Calculated properties

| formula | symmetry | lab value | functional | remark | result |
|---|---|---|---|---|---|
| MoCr₅Rh₆ | P2/m | - | DFT (r2SCAN) | - | ρλ figure of merit along the worst transport axis 15.3 ×10⁻¹⁶ Ω m² |
| Y₂IrPtIn₄ | Amm2 | - | DFT (r2SCAN) | - | ΔHf -0.78 eV atom⁻¹ |
| CaTeF₆ | Fm3̄m | - | DFT (r2SCAN) | - | C11 148 GPa; C12 11.2 GPa; C44 7.1 GPa |
| MnRh₂Ir | P4/mmm | - | DFT (r2SCAN) | - | V/N 13.7 Å3/atom |
| Sr₈In₂Sn | Immm | - | DFT (r2SCAN) | - | magnetic moment per atom 0.13 Bohr magnetons per atom |
| Ta₂Ir₂Au | P4/mbm | - | DFT (r2SCAN) | - | ρλ figure of merit along the worst transport axis 16.7 ×10⁻¹⁶ Ω m² |
| MgZn2CrN4 | Pmn21 | - | DFT (r2SCAN) | - | ΔHf -0.48 eV atom⁻¹ |
| NiInTeO6 | P42nm | - | r2SCAN+U | - | occupation n_3d per Ni atom 8.0; occupied Ni 3d band center relative to the valence band maximum -3.24 eV; occupation n_5s per In atom 0.5; occupied In 5s band center relative to the valence band maximum -5.46 eV; occupation n_5p per In atom 0.7; occupied In 5p band center relative to the valence band maximum -3.92 eV |
| ordered V₃In₀.₂₅Al₀.₇₅ | Pmmm | - | DFT (r2SCAN) | - | average atomic basin volume of vanadium from Bader analysis 13.8 Å^3; average atomic basin volume of indium from Bader analysis 21.3 Å^3; average atomic basin volume of aluminum from Bader analysis 15.9 Å^3 |
| PtTe | Cmcm | - | DFT (r2SCAN) | metallic, and in good metals electrons carry most of the heat | Wiedemann–Franz estimate of κe at T = 300 K 64 W/m·K; K/μ 2.85; longitudinal sound velocity vL 3.42 km s⁻¹; speed of sound (transverse waves) 1.67 km s⁻¹; average speed of sound 1.88 km s⁻¹; Debye temperature (ΘD) 198 K; minimum phonon thermal conductivity 0.47 W/m·K |
| Sr₅Mn₃O₁₂F | P6₃/m | - | r2SCAN+U | - | bulk elastic modulus 78 GPa |
| CaRh₂Si₂ | I4/mmm | - | DFT (r2SCAN) | - | ρλ figure of merit along the worst transport axis 18.7 ×10⁻¹⁶ Ω m² |
| AgPuH₂Br₈ | P1̄ | - | r2SCAN+rVV10 | - | average partial charge on silver by Bader partitioning 0.64 e; average partial charge on plutonium by Bader partitioning 2.04 e; average partial charge on hydrogen by Bader partitioning 0.20 e; average partial charge on bromine by Bader partitioning -0.38 e |
| Fr2PbBr2Cl2 | I4/mmm | - | r2SCAN+rVV10 | - | occupation n_6s per Pb atom 2.0; occupied Pb 6s band center relative to the valence band maximum -6.55 eV; occupation n_6p per Pb atom 1.4; occupation n_4p per Br atom 5.6; occupied Br 4p band center relative to the valence band maximum -1.59 eV; occupation n_3p per Cl atom 5.6 |
| K₇BiO₂ | Cmmm | - | r2SCAN+rVV10 | - | occupation n_2p per O atom 5.4; occupied O 2p band center relative to the valence band maximum -1.48 eV |
| Ni₃Pd₃Ge₂Si | P6̄2m | - | DFT (r2SCAN) | - | bulk elastic modulus 186 GPa |
| CaB₄Se₇ | Pmn2₁ | - | hybrid DFT (HSE06) | - | computed E_gap 3.16 eV |
| Ni₉Zn₂Al | P4/mmm | - | DFT (r2SCAN) | - | distance between the nearest nickel and aluminum atoms 2.49 Å; NN Ni–Ni separation 2.49 Å; distance between the nearest nickel and zinc atoms 2.50 Å |
| ScIrIn₅ | P4/mmm | - | DFT (r2SCAN) | - | occupation n_3d per Sc atom 2.0; Sc 3d-band center vs. EF (occupied states) -1.91 eV; occupation n_5d per Ir atom 8.2; Ir 5d-band center vs. EF (occupied states) -2.78 eV; occupation n_5s per In atom 1.1; In 5s-band center vs. EF (occupied states) -6.12 eV |
| La₆TcBr₁₀ | P1̄ | - | r2SCAN+rVV10 shifted to the HSE06 gap | - | refractive index extrapolated to infinite wavelength 2.56; high-frequency dielectric constant 6.55; refractive index at 589 nm 2.49; Δn(λ → ∞) 0.141; birefringence Δn at 589 nm 0.359; threshold energy for direct absorption of 1 per micrometer 0.94 eV |
| SrCrF₆ | C2/m | SrCrF6 (R-3m): volume 12.52 Å³/atom (diffraction) | r2SCAN+U | - | V/N 12.5 Å3/atom |
| Hf₄Al₁₁Si | Pmmm | - | DFT (r2SCAN) | - | occupation n_5d per Hf atom 3.6; Hf 5d-band center vs. EF (occupied states) -2.78 eV; occupation n_3p per Al atom 2.1; Al 3p-band center vs. EF (occupied states) -4.10 eV; occupation n_3p per Si atom 2.8; Si 3p-band center vs. EF (occupied states) -4.38 eV |
| Ti₄N | Pm3̄m | - | DFT (r2SCAN) | - | magnetic moment per atom 0.00 Bohr magnetons per atom |
| Pd₄CuAg₄ | I4/mmm | - | DFT (r2SCAN) | - | Pd 4d projected DOS at the Fermi level (states/eV per Pd atom) 0.35; Cu 3d projected DOS at the Fermi level (states/eV per Cu atom) 0.097; Ag 4d projected DOS at the Fermi level (states/eV per Ag atom) 0.048 |